{"compound": "As4Te3S3", "space_group": "Cm, no. 8", "method": "rev-vdW-DF2", "volume [Å³/atom]": 25.0}
{"compound": "V2W2S7Te", "space_group": "P3m1, no. 156", "system": "on the lattice of Nb2W2S7Te", "method": "OFR2", "density of states within about 0.4 eV of the Fermi level [states/eV per atom]": 0.225, "spin polarisation near the Fermi level [%]": -35.32, "largest spin moment on one atom [μB]": 0.933}
{"compound": "FeCoPtNi", "space_group": "Pmmm, no. 47", "system": "-1% biaxial strain in the (001) plane", "method": "EAM (force field)", "volume [Å³/atom]": 11.7}
{"compound": "ZrAu8", "space_group": "I4/mmm, no. 139", "method": "MACE-MPA-0 (machine-learned potential)", "remark": "without LO-TO splitting", "highest zone-center phonon frequency [cm-1]": 152}
{"compound": "Y2Co4In3", "space_group": "P-3m1, no. 164", "method": "GGA-PBEsol", "density [g/cm³]": 8.241, "mean distance to the nearest neighbour [Å]": 2.578, "lattice constant a [Å]": 4.558, "lattice constant c [Å]": 8.491, "mean distance from the Co site to its first shell of neighbours [Å]": 2.803}
{"compound": "NaAg2YCl6", "space_group": "R3", "method": "GGA-PBEsol", "bulk modulus [GPa]": 34}
{"compound": "NaTaF3", "space_group": "Imma, no. 74", "method": "DFT-LDA", "remark": "doubtful: a missing or small moment may come from starting with too little spin, or none", "density of states within about 0.2 eV of the Fermi level [states/eV per atom]": 0.365}
{"compound": "MoAgCl6", "space_group": "R-3, no. 148", "method": "PET-OMat-S (machine-learned potential)", "bulk modulus [GPa]": 14}
{"compound": "Fe5Ni2", "space_group": "C2/m, no. 12", "method": "EAM (force field)", "shear modulus (Hill average) [GPa]": 60.84, "Young's modulus (Hill average) [GPa]": 161.6, "Poisson's ratio (Hill average)": 0.328, "longitudinal speed of sound in a polycrystal [km/s]": 5.423, "transverse speed of sound in a polycrystal [km/s]": 2.743, "elastic Debye temperature [K]": 404.0}
{"compound": "dimolybdenum nitride", "space_group": "I4_1/amd, no. 141", "observed": "volume = 11.76 Å³/atom (diffraction)", "method": "PET-OMat-S (machine-learned potential)", "volume [Å³/atom]": 12.1}
{"compound": "2H-tantalum disulphide", "observed": "formation enthalpy = -354 kJ/mol (powder, Kubaschewski's thermochemical tables)", "method": "MS-PBEl", "remark": "doubtful: it includes the strain energy of another functional's geometry", "formation energy [eV/atom]": -0.96}
{"compound": "barium silicofluoride", "space_group": "Fm-3m, no. 225", "method": "rSCAN", "calculated band gap [eV]": 7.75}
{"compound": "Ga6AlPSb6", "space_group": "Imm2", "method": "r²SCAN", "volume [Å³/atom]": 27.5}
{"compound": "CuZnS2O8", "space_group": "C2/m, no. 12", "system": "+2.25% biaxial strain in the (001) plane, other dimensions held", "method": "HISS", "calculated band gap [eV]": 4.28}
{"compound": "MnCr6Ga6", "space_group": "Immm, no. 71", "method": "r²SCAN", "volume [Å³/atom]": 14.0}
{"compound": "Sc2Cu6Ge", "space_group": "C2/m", "system": "+1.5% uniaxial strain along [100]", "method": "r²SCAN", "longest distance from Sc to its first shell of neighbours [Å]": 3.465, "mean transverse strain [%]": -0.459}
{"compound": "C7H4Br2O", "space_group": "P2_1/m, no. 11", "method": "DFT-LDA", "hole mass (harmonic mean over directions) [m_e]": 1.473}
{"compound": "NaUO4", "space_group": "R-3m, no. 166", "system": "+3.6% biaxial strain in the (0001) plane", "method": "GGA-PBEsol", "lowest optical phonon at the zone centre (negative if imaginary) [cm⁻¹]": 110.2}
{"compound": "PbSnZnSe3", "space_group": "P2_1/m, no. 11", "method": "SevenNet-0 (machine-learned potential)", "shear modulus (Hill average) [GPa]": 7.11, "Young's modulus (Hill average) [GPa]": 19.19, "Poisson's ratio (Hill average)": 0.350, "longitudinal speed of sound in a polycrystal [km/s]": 2.288, "transverse speed of sound in a polycrystal [km/s]": 1.101, "elastic Debye temperature [K]": 119.1}
{"compound": "Ag2ZnF4", "space_group": "I4/mmm, no. 139", "method": "DFT-LDA", "calculated smallest direct gap [eV]": 1.079}
{"compound": "WCo2Zn", "space_group": "P4/mmm", "system": "-0.8% biaxial strain in the (001) plane", "method": "HSE", "calculated band gap [eV]": 0.00}
{"compound": "RhCoRu2Ni2", "space_group": "Cm, no. 8", "system": "at 4 GPa", "method": "HSE", "remark": "doubtful: the run may have ended in a false, metastable or unconverged electronic or spin state", "density of states within about 0.4 eV of the Fermi level [states/eV per atom]": 0.511, "spin polarisation near the Fermi level [%]": 0.64, "largest spin moment on one atom [μB]": 2.303}
{"compound": "MgPb3Se2Te2", "space_group": "R3m, no. 160", "method": "GGA-PBEsol", "volume [Å³/atom]": 28.9}
{"compound": "C12H16NiO2Se8", "space_group": "P-1, no. 2", "method": "HISS", "mean electron effective mass [m_e]": 1.86}